orthorhombic NiGe [Pnma] was studied in PBEsol+SOC, where its average DOS within approximately ±0.2 eV of the Fermi level equals 0.288 states/eV per atom.
Within PBEsol, the (100) Fe2 O3 Sr1 surface [Cmmm, No. 65] (3.8 Å thick layer) is found to have a maximum local spin moment of 3.071 μ_B.
Cd1 Mg1 O3 Zn1 [P3m1, No. 156] was studied in PBE (remark: doubtful), where its reciprocal of the direction-averaged inverse hole effective mass equals 1.115 m_e.
Within r²SCAN+rVV10, Ge substituting for Al in AlBN2 [R3m] (1 in 7) (remark: doubtful) is found to have a net μ_spin per cell of 0.156 μ_B and a maximum local spin moment of 0.008 μ_B.
the (112̄0) Cd2 Mg1 Te5 Zn2 surface [R3m, No. 160] (8.9 Å thick layer) was studied in r²SCAN+D3(BJ) (remark: doubtful: it includes the strain energy of another functional's geometry), where its surface energy σ equals 0.38 J m-2.
I(Te) in alpha-GeTe (site fraction 1/16) was studied in LDA, where its substitution energy E_sub equals 0.21 eV.
As(Ge) (site 1 of 6) in ordered Sn₀.₂₅Si₀.₂₅Ge₀.₅ [P3m1, No. 156] (site fraction 1/18) was studied in PBE (remark: doubtful), where its net μ_spin per cell equals 0.250 μ_B and its maximum local spin moment equals 0.016 μ_B.
Within HSE06@PBE, the (11-20) surface of GaAlAs2 [P3m1] (16.0 Å film) is found to have an ionization energy of 5.47 eV.
In2TaVO8 [Amm2] was studied in PBEsol, where its mean interatomic distance between tantalum and its 4 nearest neighbouring atoms equals 1.844 Å.
When GaP (F-43m) is measured, the volume is 20.24 Å³/atom (diffraction). cubic GaP was studied in PBE, where its V/N equals 20.8 Å³/atom.
Ir substituting for Ru in Ba2LaRuO6 [R-3] (14.3% Ir) was studied in PBEsol (remark: doubtful), where its lattice parameter along the a axis equals 6.054 Å, its unit-cell edge length c equals 14.56 Å, its average bond length at the dopant site (6 nearest neighbors) equals 1.959 Å and its per-atom volume change ΔV/V_0 equals 0.038 %.
the (111) In3 La1 surface [Pm3̄m, No. 221] (13.9 Å thick layer) was studied in PBE+D3(BJ), where its vacuum work function equals 3.57 eV.
Within LDA, the (110) bcc Mo surface (11.2 Å thick layer) is found to have an average DOS within approximately ±0.2 eV of the Fermi level of 0.829 states/eV per atom.
Within HSE06, ordered AlP₀.₅Sb₀.₅ [R3m, No. 160] is found to have a computed bandgap energy of 1.12 eV.
As(Si) (next to 3 Ge, 2 Si and 5 W) in Ge1 Si5 W3 [Fmm2, No. 42] (site fraction 1/15) was studied in r2SCAN, where its average DOS within approximately ±0.4 eV of the Fermi level equals 0.150 states/eV per atom.
A neutral Ru vacancy (site 1 of 3) in WRu3O8 [Pmmm] (24-atom cell, from the pure elements) was studied in PBEsol, where its formation energy equals 2.66 eV.
As measured, Fe2 O3 (R-3c) has a volume of 10.06 Å³/atom (diffraction). Fe2 O3 [R3̄c, No. 167] was studied in rigid-ion Morse (force field), where its V/N equals 9.5 Å³/atom.
As measured, Y2MgS4 (phase not stated) has a band gap of 2.38 eV (monoclinic). spinel Y₂MgS₄ was studied in rev-vdW-DF2, where its computed bandgap energy equals 1.75 eV.
The (101̄0) surface plane of lithium-intercalated graphite (LiC₆) (11.2 Å thick layer) was studied in SevenNet-l3i5 (machine-learned potential), where its surface energy σ equals 2.80 J m-2.
Within LDA (VWN), a (001) film of NaTl (about 8 Å thick, with Mg for the outermost Na) is found to have a computed bandgap energy of 0.00 eV.
Within PBE+D3(BJ), Va(S)⁰ (next to 3 V) in Mo1 S4 V1 [P6̄m2, No. 187] (cell size N_atoms = 24) is found to have an average DOS within approximately ±0.4 eV of the Fermi level of 0.240 states/eV per atom.
Experiment gives Al1 B2 (P6/mmm) a = 3.01, c = 3.26 Å (Al1 B2 type) and a density of 3.16 g/cm³. Al1 B2 [P6/mmm, No. 191] was studied in PBEsol, where its lattice parameter along the a axis equals 3.001 Å, its unit-cell edge length c equals 3.257 Å, its volumetric mass density equals 3.177 g/cm3, its mean nearest-neighbour distance equals 1.948 Å and its minimum distance between any two atoms equals 1.733 Å.
When TiO2 (P42/mnm) is measured, the volume is 10.41 Å³/atom (diffraction). TiO₂(B) [C2/m, No. 12] was studied in PET-MAD-S 1.6 (machine-learned potential), where its V/N equals 11.9 Å³/atom.
Measurements on ZnO (P63mc) find a volume of 11.90 Å³/atom (293 K, diffraction). Within PBE, wurtzite ZnO [P6₃mc, No. 186] is found to have a V/N of 12.4 Å³/atom.